## trigonal K$_2$SO$_3$ [P$\bar{3}$m1]
GGA-PBEsol results
lattice constant a: 5.936 Å
lattice constant c: 6.959 Å
lab value: a = 5.915, c = 6.968 Å (cell quoted from ICSD 60762)

## triclinic Au$_3$Cu$_7$ [P$\bar{1}$]
HLE17 results
density of states within about 0.4 eV of the Fermi level: 0.240 states/eV per atom

## Y$_2$O$_3$, (001)-oriented film, roughly 13 Å in thickness, outermost Y sites occupied by Sc
v2-sregTM results
ionization energy: 5.48 eV

## tetragonal Rb$_2$NiH$_4$ [I4/mmm], (100) slab, 11.7 Å thick
GGA-PBEsol results
surface energy: 0.23 J/m²

## tetragonal Ti$_2$C [I4$_1$/amd], substitutional Ga on the Ti site, 1-in-16 replacement
GGA-PBEsol results
substitution energy: 2.06 eV

## rhombohedral Ni$_3$AgAl$_4$ [R3m], (11$\bar{2}$0) slab, 4.1 Å thick
r²SCAN results
remark: doubtful: the cells may differ in a second way, such as a distortion that only some of them made, so their differences needn't come from the stated change
surface energy: 1.31 J/m²

## rhombohedral Sr$_2$P [R$\bar{3}$m], (11$\bar{2}$0) slab, 8.9 Å thick
vdW-DF results
density of states within about 0.2 eV of the Fermi level: 0.241 states/eV per atom

## monoclinic AuAlS$_2$ [C2/c]
rev-vdW-DF2 results
hole mass (harmonic mean over directions): 0.446 m_e